GaLaLi$_2$S$_4$ (space group I$\bar{4}$2m) was studied in r²SCAN, where its calculated density equals 3.63 g/cc and its E$_{coh}$ per atom equals 4.36 eV/atom.
Ga$_2$Se$_2$SnTe (space group P3m1) was studied in HSE06, where its calculated smallest valence-to-conduction band separation at the same k-point equals 1.12 eV.
CdI2-type Br$_2$Co was studied in HSE06, where its calculated smallest valence-to-conduction band separation at the same k-point equals 3.50 eV. As measured, Br2Co (P-3m1) has a band gap of 3.0 eV (film, 1 layer, scanning tunnelling spectroscopy).
AuBr$_2$Cl$_2$Tl (space group C2/c) was studied in r2SCAN+rVV10, where its calculated density equals 6.12 g/cc, its energy relative to competing phases equals -9 meV/atom and its E$_{coh}$ per atom equals 2.61 eV/atom.